formula	symmetry	system	experiment	functional	result
Zn3V2O8	P-1	pressure: 5 GPa	-	DFT (LDA)	mean atomic volume 10.8 Å3/atom
Y2ZrN3	P-3m1	at 8 GPa	-	DFT-HSE06	theoretical electronic band gap 0.00 eV
zinc-blende ZnTe	-	-1% (001) biaxial strain	unstrained ZnTe (F-43m): band gap = 2.26 eV	DD-RSH-CAM	theoretical min. direct gap 2.631 eV
LuSb2O4Cl	P4/mmm	+2.4% (100) biaxial strain, out-of-plane dimension fixed	-	LC-ωPBE	theoretical electronic band gap 6.37 eV